In2AlGaAs2Sb2 (Pm), +3% equibiaxial strain in (001) by optB88-vdW -> volume 31 Å³/atom
CdS (Pmmn) by Stillinger-Weber (force field) -> volume 29 Å³/atom; vs measured: CdS (F-43m): volume = 24.81 Å³/atom (diffraction)
half-Heusler LuNiBi by PBEsol -> volume 21 Å³/atom
VNO (P21/c) by PBEsol -> volume 9 Å³/atom
CoMoCu (P4/nmm) by TM (remark: doubtful: the cell isn't fully relaxed) -> volume 12 Å³/atom
HfZrO4 (Pc) by HSE06 -> volume 12 Å³/atom
VPd5 (Cmmm) by HSE06 -> volume 15 Å³/atom
Ag3BiSe4 (P-43m) by PET-OMAD-S (machine-learned potential) -> volume 27 Å³/atom
NbP (Cmcm) by r2SCAN -> volume 15 Å³/atom
Zr3Ti6CN2 (C2/m), +2.4% equibiaxial strain in (001) by TM -> volume 16 Å³/atom
SrYAgSe3 (Cmcm) by r2SCAN -> volume 26 Å³/atom
L12 TiIr3 (Pm-3m), at 2 GPa by TM -> volume 14 Å³/atom; vs measured: TiIr3 (Pm-3m) at ambient pressure: volume = 14.21 Å³/atom (diffraction)
Ge (C2/m) by PBEsol -> volume 24 Å³/atom; vs measured: Ge (Fd-3m): volume = 22.64 Å³/atom (298 K, diffraction)
NaMg2InSeS3 (Cm) by r2SCAN -> volume 25 Å³/atom
NiAs-type AuSn by MACE-MPA-0 (machine-learned potential) -> volume 24 Å³/atom; vs measured: volume = 22.35 Å³/atom (diffraction)
MnCo4Ga3 (R-3m), -2.4% biaxial strain in the (0001) plane by SevenNet-0 (machine-learned potential) -> volume 12 Å³/atom
SrTaN2 (R-3m) by PET-MAD-S 1.6 (machine-learned potential) -> volume 13 Å³/atom
NaCl (P4_2/mnm) by HSE06 -> volume 31 Å³/atom; vs measured: NaCl (Fm-3m): volume = 22.19 Å³/atom (diffraction)
In4SSe (C2/m), +2% equibiaxial strain in (001) by PBEsol -> volume 26 Å³/atom
Pb3CdSe3Te (R3m) by optB88-vdW -> volume 30 Å³/atom
CoSb2 (I4/mcm) by MACE-MPA-0 (machine-learned potential) -> volume 20 Å³/atom
InBN2 (P-4m2), at 4.5 GPa by PET-MAD-S 1.6+D3(BJ) (machine-learned potential) -> volume 10 Å³/atom
CaNiSi3 (I4mm) by SevenNet-0 (machine-learned potential) -> volume 16 Å³/atom
Cd2SeTe (P3m1) by PET-OMAD-S (machine-learned potential) -> volume 31 Å³/atom
CdBe4S2Se3 (R3m) by r2SCAN -> volume 18 Å³/atom
LaLuCu2O2Se2 (P4mm), -2.4% uniaxial strain along [100] by r2SCAN -> volume 17 Å³/atom
Ga4NAs2P (P3m1) by SCAN+rVV10 -> volume 19 Å³/atom
Ta3NbPt (Cm) by PET-OMat-S (machine-learned potential) -> volume 18 Å³/atom
Sr2Zn2In2CdGa3 (C2) by OFR2 -> volume 22 Å³/atom
beta-Sn3N4 by PET-MAD-S 1.6 (machine-learned potential) -> volume 17 Å³/atom
chalcopyrite BeGeN2, +0.8% equibiaxial strain in (100) by PBEsol -> volume 9 Å³/atom
Ir5Co3 (P4/mmm) by PBEsol -> volume 13 Å³/atom